HSE06@PBE predicts that the CdHgS$_2$ (11$\bar{2}$0) surface (R3m) (4.1 Å thick layer) has an ionization potential of 6.32 eV. GLLB-SC predicts that S$_3$Sb$_4$Se$_3$ (Pmn2$_1$) has a mean electron mass of 0.43 electron masses. PET-OMAD-S (machine-learned potential) predicts that the orthorhombic ClKO$_4$ (001) surface (11.2 Å thick layer) has a surface energy of 0.11 J/m². PBEsol gives the GeSi$_4$Sn (010) surface (Cm) (4.0-Å-thick slab passivated with hydrogen) a computed band gap of 1.95 eV. PET-OMAD-S (machine-learned potential) gives Cd$_3$HgTe$_5$Zn (R3m) a shear modulus (Hill average) of 14.55 GPa, a Young's modulus (Hill average) of 39.09 GPa, an elastic constant C11 of 63.68 GPa, an elastic constant C12 of 30.85 GPa, an elastic constant C13 of 28.07 GPa and an elastic constant C33 of 72.79 GPa. PBE gives SnSi7 (P-43m) a lattice constant a of 5.613 Å. PBEsol gives a lead-on-cadmium substitution ($\mathrm{Pb_{Cd}}$) in CdTi (P4/nmm) (Pb doping level: 12.5%) a lattice constant a of 2.903 Å, a lattice constant c of 8.849 Å, a mean distance from the doped site to its 12 nearest neighbours of 3.054 Å and a change in volume per atom of 2.585 %. PET-OMat-S (machine-learned potential) gives a nickel-on-iron substitution ($\mathrm{Ni_{Fe}}$) in FeLaSi (P4/nmm) (on 1 of 8 sublattice sites) a substitution energy of -0.31 eV. PBE+D3(BJ) gives the Na$_2$Zn (101) surface (I4/mcm) (4.5 Å thick layer) (remark: doubtful: it includes the strain energy of another functional's geometry) a surface energy of 0.41 J/m². WC gives a neutral vacancy on the antimony sublattice ($\mathrm{V_{Sb}}$) in anti-Th3P4-type La$_4$Sb$_3$ (simulation box of 28 atoms) a density of states within about 0.4 eV of the Fermi level of 0.985 states/eV per atom. r²SCAN gives an antimony-on-lead substitution ($\mathrm{Sb_{Pb}}$) in Ag$_5$O$_6$Pb$_2$ (P$\bar{3}$1m) (on 1 of 4 sublattice sites) a density of states within about 0.4 eV of the Fermi level of 0.066 states/eV per atom. LDA (VWN) predicts that an isolated sheet of Sc$_2$SeTe$_2$ (R$\bar{3}$m) (thickness 1 layer) has a computed smallest direct gap of 0.896 eV. PET-OMAD-S (machine-learned potential) predicts that the As$_3$P (10$\bar{1}$1) surface (R$\bar{3}$m) (5.4 Å thick layer) has a surface energy of 0.16 J/m². MACE-MPA-0 (machine-learned potential) predicts that Fe$_2$In$_3$S$_8$Sc (R$\bar{3}$m) has a volume of 21.5 Å³ per atom. GLLB-SC gives GeS (R3m) a computed band gap of 0.72 eV. Experiment gives GeS (Pnma) a band gap of 1.59 eV (single crystal, room-temperature absorption). LDA gives a nickel-on-copper substitution ($\mathrm{Ni_{Cu}}$) in Be$_2$Cu (Fd$\bar{3}$m) (on 1 of 8 sublattice sites) a density of states within about 0.4 eV of the Fermi level of 0.183 states/eV per atom.